First-principles data

crystal & space group & case & measured & functional & remark & result \\
\hline
In2GaN3 & P-3m1 & at 5 GPa & - & r²SCAN & - & calculated smallest direct gap 1.273 eV \\
ZrTiSnS6 & P3m1 & - & - & GW (G0W0@HSE06) & - & calculated smallest direct gap 1.802 eV \\
tetragonal Au2ZnCl4 & I-42m & - & - & EV93 & - & calculated smallest direct gap 1.485 eV \\
cubic CaIn2O4 & Fd-3m & - & CaIn2O4 (orthorhombic, Pnma): band gap 3.88 eV (powder, diffuse reflectance) & HSE & - & calculated smallest direct gap 3.563 eV \\
InAl3N4 & Amm2 & +3% biaxial strain in the (001) plane & - & HSE & - & calculated smallest direct gap 3.143 eV \\
CsSrTlCl6 & P312 & - & - & r²SCAN & - & calculated smallest direct gap 3.082 eV \\
orthorhombic CdBe2S2Se & Imm2 & -0.8% [100] uniaxial strain & - & HSE & - & calculated smallest direct gap 2.554 eV \\
MgCd2O3 & P-3m1 & -0.75% biaxial strain in the (0001) plane & - & M08-HX & - & calculated smallest direct gap 5.370 eV \\
tetragonal RbLiHgTe2 & I-4m2 & - & - & revM11 & - & calculated smallest direct gap 5.153 eV \\
rhombohedral MgZn3S2Te2 & R3m & - & - & HSE & - & calculated smallest direct gap 1.459 eV; mh* (harmonic average over directions) 0.315 m_0 \\
orthorhombic tridymite (SiO2) & C2221 & (100) plane strained biaxially by +2% & unstrained SiO2 (P42/mnm): optical gap 8.75 eV (single crystal, 290 K, optical absorption threshold) & GGA-PBEsol & - & calculated smallest direct gap 5.519 eV \\
Zn2Cd4SeTe5 & P3m1 & +3% biaxial strain in the (0001) plane, other dimensions held & - & GGA-PBEsol & - & calculated smallest direct gap 0.399 eV \\
tetragonal InGa2P3 & I-4m2 & under 8 GPa & - & HSE & - & calculated smallest direct gap 2.245 eV \\
trigonal ordered CdS0.25Se0.75 & P3m1 & - & - & HISS+SOC & - & calculated smallest direct gap 1.857 eV \\
trigonal RbCdGaBr6 & P312 & - & - & DD-RSH-CAM & - & calculated smallest direct gap 5.340 eV \\
wurtzite-kesterite Ag2ZnSiS4 & - & (010) plane strained biaxially by +3% & unstrained Ag2ZnSiS4 (Pc): optical gap 3.28 eV & DD-r²SCANH+SOC & - & calculated smallest direct gap 3.369 eV \\
rhombohedral AgNaSn2F6 & R3 & - & - & PBEsol+D3(BJ) & - & calculated smallest direct gap 3.080 eV \\
ZnHgSe2 & Cm & - & - & TPSSh & - & calculated smallest direct gap 0.707 eV \\
rhombohedral Al4C3 & R-3m & - & - & TPSS & - & calculated smallest direct gap 1.958 eV \\
monoclinic CsRbThSnS4 & P2/m & - & - & HSE & - & calculated smallest direct gap 2.292 eV \\
monoclinic Sb4Se4TeS & P2/m & (001) plane strained biaxially by -1.5% & - & LDA & doubtful: the gap is so narrow that the bands may be crossed or inverted & calculated smallest direct gap 0.077 eV \\
orthorhombic RbAuS2 & Pmmm & - & - & HSE & - & calculated smallest direct gap 2.007 eV \\
ilmenite-type MgGeO3 & - & -0.5% [0001] uniaxial strain & unstrained MgGeO3 (Pbca): optical gap 5.68 eV (polycrystal, 295 K, diffuse reflectance) & AK13 & - & calculated smallest direct gap 5.422 eV \\
alpha-cristobalite GeO2 & - & - & GeO2 (rutile, P42/mnm): band gap 4.68 eV & HSE & - & calculated smallest direct gap 5.466 eV \\